LDA gives ZrTiSi4 [F222] (under biaxial strain of +1.6% in the (001) plane) a volume of 15 Å³ per atom.

GGA-PBEsol predicts that NbCoAl2 [P4/mmm] (AFM, alternating (001) planes) has a volume of 14 Å³ per atom.

rev-vdW-DF2 gives MnVN2Br2 [P-6m2] (+0.75% biaxial strain in the (0001) plane) a volume of 17 Å³ per atom.

LDA predicts that CeYCo4Si4 [C2/m] (under biaxial strain of +2% in the (001) plane) has a volume of 15 Å³ per atom.

GGA-PBEsol predicts that CoPt2PdSi4 [Pm] has a volume of 14 Å³ per atom.

PBE+SOC predicts that wurtzite beryllium telluride (+1.5% uniaxial strain parallel to [11-20]) has a volume of 23 Å³ per atom.

GGA-PBEsol predicts that SrZrO3 [P4mm] has a volume of 14 Å³ per atom. When SrZrO3 (Pnma) is measured, the volume is 13.79 Å³/atom (diffraction).

MACE-MPA-0 (machine-learned potential) gives MgZn3SSe3 [Pm] a volume of 24 Å³ per atom.